{"formula": "AlGa3N4", "sg": "P-43m", "xc": "MS0", "volume per atom [Å^3/atom]": 11.1}
{"formula": "CuAlSe₂ (copper aluminum diselenide)", "sg": "No. 194", "xc": "DFT-PBEsol", "volume per atom [Å^3/atom]": 21.7, "lab value": "CuAlSe2 (I-42d): volume = 21.54 Å³/atom (diffraction)"}
{"formula": "TaZnGaSi", "sg": "No. 119", "xc": "DFT-PBEsol", "volume per atom [Å^3/atom]": 14.7}
{"formula": "TaAsSe", "sg": "No. 57", "xc": "HISS", "volume per atom [Å^3/atom]": 18.9}
{"formula": "Cs2AcLaS4", "sg": "P2/m", "xc": "r2SCAN+SOC", "volume per atom [Å^3/atom]": 34.1}
{"formula": "LiYSe₂", "sg": "No. 166", "xc": "PET-OMAD-S (machine-learned potential)", "volume per atom [Å^3/atom]": 22.2}
{"formula": "Ga₃AlN₃Sb", "sg": "No. 156", "xc": "LAK", "volume per atom [Å^3/atom]": 16.4}
{"formula": "ScAu₂Sb", "sg": "No. 123", "xc": "PET-OMAD-S (machine-learned potential)", "volume per atom [Å^3/atom]": 19.1}